First-principles data

Task: estimate the r2SCAN+rVV10 result for C40 niobium digermanide(0001) surface.
Answer: electron work function 4.34 eV

Task: estimate the r²SCAN result for Al8CON6 [Pmn2_1].
Answer: density 3.22 g cm⁻³, decomposition energy (negative if stable) 24 meV per atom and crystal binding energy relative to isolated atoms 5.82 eV per atom

Q: What does r2SCAN+rVV10 give for Ni3Te [P6_3/mmc]?
A: The average volume per atom is 12.7 A^3/atom.

Task: estimate the r²SCAN result for Ni12Ga4B [Im-3m].
Answer: net magnetization 0.06 Bohr magnetons per atom

Q: What does r2SCAN+rVV10 give for RhAs11S12Br12(101) surface [P1]?
A: The surface energy per unit area is 0.14 J m-2.

Q: What does r²SCAN give for Ir8ZnAl7 [Pm-3m]?
A: The density is 13.89 g cm⁻³, the decomposition energy (negative if stable) is -3 meV per atom, the crystal binding energy relative to isolated atoms is 6.20 eV per atom and the electronic density of states at the Fermi level N(EF) is 0.10 per eV per atom.

Task: estimate the r²SCAN result for Mn3ZnC [Pm-3m].
Answer: density 6.43 g cm⁻³, decomposition energy (negative if stable) -26 meV per atom, crystal binding energy relative to isolated atoms 3.87 eV per atom and electronic density of states at the Fermi level N(EF) 0.38 per eV per atom

Task: estimate the an optimally tuned hybrid (PBE-based) result for CuZn10GaS12 [P31m].
Answer: tuned fraction of short-range exact exchange 27.4 % and Wannier spread Ω of the orbital used for tuning 0.68 Å²

When InTe (tetragonal, I4/mcm) is measured, the density is 6.29 g/cm³.
Q: What does r²SCAN give for indium(II) telluride (InTe) [P6_3/mmc]?
A: The density is 5.35 g cm⁻³ and the crystal binding energy relative to isolated atoms is 2.81 eV per atom.

Task: estimate the r²SCAN result for ZrWCo4 [F-43m].
Answer: average volume per atom 13.2 A^3/atom

Task: estimate the RPBE result for Tc3Pt [P6_3/mmc] (slab: large) (remark: −0.42 eV on another face).
Answer: DFT (RPBE) adsorption energy for N* -1.14 eV

Task: estimate the DD-r2SCANH result for LiAlTiO4 [P4_122].
Answer: bandgap difference (lowest direct − fundamental, DD-r2SCANH) 0.05 eV

Task: estimate the r2SCAN+rVV10 result for the (710) surface of CuCdZnTe3 [C2/m].
Answer: surface energy per unit area 0.32 J m-2

Q: What does r2SCAN+rVV10 give for In3GaN4 [Pmn21]?
A: The modulus of rigidity is 66 GPa and the elastic modulus (E) is 174 GPa.

Q: What does r2SCAN+U give for barium bismuth titanate (BaBi4Ti4O15) [Cmc2_1]?
A: The average volume per atom is 13.1 A^3/atom.

Q: What does r2SCAN+rVV10 with independent particles and HSE06's gap give for Tl4Y7UCl28 [P1] (gap: HSE06, wavelength: 589, thickness: 500)?
A: The absorption coefficient at 589 nm is 0.00 per μm, the maximum theoretical power conversion efficiency (PCE) of a solar absorber layer 500 nm thick is 7.6 % and the ion-clamped dielectric constant within the independent-particle approximation (IPA) is 3.46.

Task: estimate the r²SCAN result for Ca3ScAlSiS8 [P2_1/c].
Answer: modulus of rigidity 19 GPa and elastic modulus (E) 50 GPa

Q: What does r2SCAN+rVV10 give for UV2O7(SeO3) [P-1]?
A: The average volume per atom is 14.8 A^3/atom.

Task: estimate the r²SCAN result for Ta7C6 [I4/mmm].
Answer: net magnetization 0.00 Bohr magnetons per atom

Q: What does r²SCAN give for SrNiIrGaGe(001) surface [P4/nmm] (remark: on the Sr side of (001), C next to Sr, H to Ir and Sr)?
A: The kinetic barrier to dissociative adsorption of CH4 gas with the r2SCAN meta-GGA is 0.78 eV, the dissociation barrier of adsorbed CH4 (r2SCAN) is 0.87 eV and the r2SCAN saddle-point energy for CH4 dissociation is 0.78 eV.

Task: estimate the r²SCAN result for Al2SiB2 [P6_3cm].
Answer: average volume per atom 12.4 A^3/atom

Q: What does r²SCAN give for CsTiON [Pbca]?
A: The density is 4.51 g cm⁻³, the decomposition energy (negative if stable) is 18 meV per atom and the crystal binding energy relative to isolated atoms is 5.24 eV per atom.

When NbAs (I41md) is measured, the volume is 17.39 Å³/atom (diffraction).
Task: estimate the PBEsol result for niobium monoarsenide (NbAs) [Pmmn].
Answer: average volume per atom 17.0 A^3/atom

Q: What does DD-r2SCANH with spin-orbit coupling give for Pb2BeSi2O7 [P-42_1m]?
A: The theoretical energy gap is 5.18 eV.

Q: What does r²SCAN give for cesium hexafluorotantalate(V) (CsTaF6) [R-3m]?
A: The density is 4.67 g cm⁻³, the decomposition energy (negative if stable) is -60 meV per atom and the crystal binding energy relative to isolated atoms is 5.27 eV per atom.

Task: estimate the r2SCAN+rVV10 result for Sr2HfTe4(010) surface [Pbam].
Answer: surface energy per unit area 0.52 J m-2

Q: What does r²SCAN give for TiSi2N4 [R-3m]?
A: The density is 3.63 g cm⁻³, the decomposition energy (negative if stable) is 127 meV per atom and the crystal binding energy relative to isolated atoms is 6.04 eV per atom.

Q: What does r²SCAN give for Mg26Cd9SnTe36(211) surface [P-4m2] (remark: may be polar)?
A: The surface energy per unit area is 0.55 J m-2.

In the lab, Ga2O3 (C2/m) shows a smallest direct gap of 4.9 eV (β, ARPES) and a band gap of 4.9 eV (monoclinic).
Q: What does HSE06 give for beta-Ga2O3 [C2/m]?
A: The theoretical smallest direct gap is 4.20 eV and the theoretical band gap including spin-orbit coupling is 4.18 eV.

Task: estimate the r2SCAN+rVV10 result for needle-like strontium hafnium selenide [Pnma].
Answer: enthalpy of formation -1.88 eV per atom

Q: What does r²SCAN give for Zn4PSeSCl(110) surface [Pc]?
A: The surface energy per unit area is 0.31 J m-2.

Task: estimate the PBEsol result for Ta2W9As [P4/nmm].
Answer: average volume per atom 15.9 A^3/atom